First-principles data

Compound; Space group; System; Theory; Remark; Result; experimental value
Cd4Se3Te; Cm; -; GW (G₀W₀@HSE06); -; computed minimum direct band gap 1.579 eV; -
ZrAuCl6; P-1; -3% biaxial strain in the (010) plane; r²SCAN+D3(BJ); -; lowest q = 0 optical phonon frequency ν_opt (minus sign if imaginary) 59.99 cm⁻¹; -
B2PAs; P-4m2; -; r2SCAN; -; static dielectric constant ε_0 9.2; -
Ga4PAsSb2; Pmm2; +0.75% strain applied along the [010] axis; vdW-DF3-opt2; -; "energy difference ΔE with respect to the unstrained lattice 0.254 meV per atom; applied uniaxial stress (σ > 0 for tension) 0.669 GPa"; -
CaAgSCl; R-3m; -; r²SCAN+D4; doubtful: it includes the strain energy of another functional's geometry; formation enthalpy -1.70 eV atom⁻¹; -
Ca2Rh3P; R-3m; -; PBEsol; -; formation enthalpy -0.73 eV atom⁻¹; -
Al2C; P63/mmc; -; HISS; -; lowest q = 0 optical phonon frequency ν_opt (minus sign if imaginary) 92.43 cm⁻¹; -
Rb3AgTe; P63/m; -; r2SCAN; -; computed VBM–CBM gap 0.00 eV; -
CsRb2Mg3H9; R3m; -; HSE06; -; computed VBM–CBM gap 3.80 eV; -
delafossite ScCuO2; R-3m; -3.6% strain applied along the [0001] axis; r2SCAN; -; mean atomic volume 12.7 Å3/atom; unstrained ScCuO2 (R-3m): volume 12.75 Å³/atom (diffraction)
half-Heusler TiIrAs; F-43m; -; PET-OMAD-S (machine-learned potential); -; bulk modulus B 154 GPa; -
MgRh2NiC; P4/mmm; -; r2SCAN; -; formation enthalpy -0.28 eV atom⁻¹; -
rubidium lead bromide (RbPbBr3); Pnma; -; r²SCAN+rVV10; doubtful: it includes the strain energy of another functional's geometry; formation enthalpy -1.65 eV atom⁻¹; -
NbVPt2; P4/mmm; -; r²SCAN+rVV10; -; formation enthalpy -0.65 eV atom⁻¹; -
KScSe2; R-3m; -; r2SCAN; -; "⟨ε_∞⟩ 5.775; directionally averaged long-wavelength refractive index 2.403"; -
Ta2NbWGe2Si6; I4mm; -; BEEF-vdW; -; formation enthalpy -0.29 eV atom⁻¹; -
HfRh2Zn; Immm; -; HSE06; -; computed VBM–CBM gap 0.00 eV; -
Nb3W2; Fmmm; -; SG4; -; mean atomic volume 16.7 Å3/atom; -
LaY2In; P4/mmm; -; HSE06; -; computed VBM–CBM gap 0.00 eV; -
Si; Ia-3; -2.4% biaxial strain in the (001) plane, other dimensions held; Stillinger-Weber (force field); -; "energy difference ΔE with respect to the unstrained lattice 9.838 meV per atom; avg. in-plane stress (+ = tension) -3.963 GPa"; -
titanium monotelluride (TiTe); Pnma; -; PET-OMat-S (machine-learned potential); -; mean atomic volume 21.6 Å3/atom; TiTe (P63/mmc): volume 20.34 Å³/atom (diffraction)
Hf3TaNi2; Fmm2; -; SevenNet-0 (machine-learned potential); without LO-TO splitting; highest optical phonon frequency at Γ 206 cm⁻¹; -
NbOsAs; F-43m; -; PET-OMat-S (machine-learned potential); -; mean atomic volume 18.3 Å3/atom; -
yttrium niobate (YNbO4); P2/c; -; PBEsol; without LO-TO splitting; highest optical phonon frequency at Γ 793 cm⁻¹; YNbO4 (M fergusonite (monoclinic), C2/c): highest zone-centre phonon 832 cm⁻¹ (Raman-active modes only, Raman spectroscopy)
Ga2AlNP2; I-4m2; biaxially strained by -2.4% in the (001) plane; HSE06; -; computed VBM–CBM gap 1.29 eV; -
SnSi3; P-3m1; uniaxial strain ∥ [0001]: +4.5%, transverse dimensions constant; r2SCAN; -; "mean nearest-neighbour (NN) spacing 2.466 angstrom; shortest center-to-vertex distance in the Si coordination polyhedron 2.429 angstrom; first-shell Si bond distance (max.) 2.710 angstrom"; -
Ta3Rh5; Cmmm; biaxially strained by +1.6% in the (001) plane; r2SCAN; -; "average DOS within approximately ±0.2 eV of the Fermi level 0.708 states/eV per atom; energy difference ΔE with respect to the unstrained lattice 6.418 meV per atom; avg. in-plane stress (+ = tension) 4.162 GPa"; -
TiV2Ru; F-43m; at 9 GPa; HSE06; without LO-TO splitting; highest optical phonon frequency at Γ 308 cm⁻¹; -
Ca4NPSe; Cmcm; -; r²SCAN+D4; -; "⟨ε_∞⟩ 6.370; directionally averaged long-wavelength refractive index 2.524"; -
CaPtIn5; P4/mmm; -; optPBE-vdW; -; average DOS within approximately ±0.2 eV of the Fermi level 0.376 states/eV per atom; -
InGa5P5As; P3m1; -; PBEsol; -; lowest q = 0 optical phonon frequency ν_opt (minus sign if imaginary) 41.85 cm⁻¹; -
Sn2GePb5; Cmm2; biaxially strained by +2% in the (001) plane; PET-OMAD-S (machine-learned potential); -; mean atomic volume 37.6 Å3/atom; -